compound; space group; observed; method; unit-cell parameter a [angstrom]; unit cell dimension b [angstrom]; c-axis length [angstrom]; density [g cm⁻³]; average nearest-neighbor distance ⟨dNN⟩ [angstrom]; lattice angle β of the conventional cell [degrees]
fergusonite gadolinium orthotantalate; C2/c, #15; b = 11.07 Å (on the paper's own axes); DFT (PBEsol); 6.993; 11.02; 5.067; 8.944; 1.973; 130.1